[r2SCAN] calcium chromium rhenium oxide Ca2CrRe2O12 (No. 32): cell volume per atom = 16.7 Å3/atom
[r2SCAN] lead indium sulfide Pb2In2S5 (No. 12), (101) surface: specific surface energy = 0.27 J/m²
[r2SCAN, from the optical spectrum] indium aluminum oxide In2AlO2 (No. 164): plasma frequency ωp of the free electrons = 7.50 eV
[Boltzmann equation in PET-MAD, on a structure that the potential relaxed and DFT didn't] K3OI (No. 221), temperature: 300: orientationally averaged κph at T = 300 K from the BTE with MLIP force constants = 0.90 W/mK, largest eigenvalue of the κl tensor at 300 K (MLIP + BTE) = 0.90 W/mK, lattice contribution to the thermal conductivity at 300 K, minimized over direction (Boltzmann equation, ML interatomic potential) = 0.90 W/mK, lattice thermal conductivity anisotropy ratio κ_max/κ_min at 300 K (BTE, machine-learned potential) = 1.00, Tr(κL)/3 of the isotope-pure crystal at 300 K from the phonon Boltzmann equation with an ML interatomic potential = 0.90 W/mK, average phonon linewidth-to-frequency ratio at 300 K from the Boltzmann transport equation with a machine-learned interatomic potential = 6.20 %
[r2SCAN] Ruddlesden–Popper Ba3Zr2O7: magnetization M = 0.00 μB/atom
[HSE06] ordered MgSe0.2S0.8 (No. 160): computed band gap = 3.73 eV
[r2SCAN] LaPt4Cu intermetallic (No. 187), (10-10) surface: specific surface energy = 1.63 J/m²
[r2SCAN+rVV10] Sr3LuBi3 intermetallic (No. 62): aa component of the lattice thermal conductivity tensor at 300 K (BTE with r2SCAN force constants) = 0.77 W/mK, lattice thermal cond. κ_latt ∥ b (T = 300 K, r2SCAN, Boltzmann eq.) = 1.13 W/mK, κL,c(300 K) from DFT (r2SCAN) + phonon BTE = 0.79 W/mK, mean free path above which phonons carry half of the heat at 300 K (Boltzmann transport, r²SCAN) = 29.2 nm, isotope-pure κph at T = 300 K, averaged over directions (BTE, r2SCAN) = 0.90 W/mK, relative weight of four-phonon processes in the scattering of heat-conducting phonons at 300 K (r2SCAN Boltzmann transport) = 5.7 %
[Boltzmann equation in the hybrid HSE06] lutetium bismuth molybdenum oxide Lu3BiMo2O12 (No. 13), temperature: 300: orientationally averaged κph at T = 300 K from the BTE with HSE06 force constants = 2.50 W/mK, lowest principal lattice thermal conductivity (LTC) at 300 K from an HSE06 phonon BTE calculation = 2.26 W/mK, HSE06 Boltzmann-transport lattice thermal conductivity anisotropy (highest/lowest direction) at 300 K = 1.17, average fractional linewidth Γ/ω at T = 300 K from the HSE06 phonon BTE = 3.68 %, coherence fraction κC/κL at 300 K (HSE06, BTE) = 24.20 %
[r2SCAN+rVV10] γ-In2Se3: mass per unit volume = 5.36 g cm⁻³, ΔE vs. competing phases = -20 meV atom⁻¹, cohesive energy (E_coh) = 3.35 eV per atom; vs observed: In2Se3 (orthorhombic): density = 5.67 g/cm³; In2Se3 (phase not stated): cohesive energy = 3.05 eV per atom (heats of formation)
[PBEsol] Ta3Ru2 intermetallic (No. 166): bulk elastic modulus = 260 GPa
[HSE06+D3] molybdenum telluride MoTe2 (No. 194): cell volume per atom = 22.9 Å3/atom; vs observed: volume = 24.96 Å³/atom (diffraction)
[r2SCAN] spinel CdAl2S4 (Fd-3m): modulus of rigidity (G) = 36 GPa, Young's modulus E = 96 GPa
[r2SCAN] Be2Al3BS8 (No. 1): magnetization M = 0.00 μB/atom
[r2SCAN] copper aluminum germanide Cu9Al3Ge (No. 215): cell volume per atom = 12.5 Å3/atom
[r2SCAN] LaY(BF4)6 (R-3): magnetization M = 0.00 μB/atom
[r2SCAN] sodium nitride Na3N (No. 62): magnetization M = 0.00 μB/atom
[r2SCAN] Ag6Ge4Si4BP13 (No. 82): magnetization M = 0.00 μB/atom
[r2SCAN] NaAlO2 (Ia-3d): formation enthalpy = -2.73 eV per atom; vs observed: NaAlO2 (Pna21): formation enthalpy = -1133 kJ/mol (298 K)
[HSE06] indium sulfide In2S (No. 164): mass per unit volume = 5.59 g cm⁻³, ΔE vs. competing phases = 130 meV atom⁻¹; vs observed: In2S (phase not stated): density = 5.87 g/cm³
[Boltzmann equation in PET-MAD, on a structure that the potential relaxed and DFT didn't] osmium aluminum germanide Os4Al4Ge3 (No. 116), temperature: 300: coherence fraction κC/κL at 300 K (MLIP, BTE) = 15.04 %, τ_4ph⁻¹/τ_tot⁻¹ for heat-carrying phonons at T = 300 K (machine-learned potential, Boltzmann equation) = 6.1 %, phonon mean free path at 50% cumulative lattice thermal conductivity at 300 K (BTE, machine-learning potential) = 29.9 nm, κph(300 K) along a from Boltzmann transport with a machine-learned force field = 3.14 W/mK, b-axis lattice thermal conductivity at 300 K (machine-learned interatomic potential, phonon BTE) = 3.14 W/mK, lattice thermal conductivity along the c axis at 300 K (BTE, MLIP) = 2.23 W/mK
[HSE06] CsTl4InAl4Ge5O20 (No. 81): magnetization M = 0.00 μB/atom
[r2SCANh, of the electrons alone, at long wavelengths] GeWO5 (P-1): double refraction = 0.098, refractive index = 2.151
[r2SCAN] tantalum tungsten germanide TaWGe (No. 46): magnetization M = 0.00 μB/atom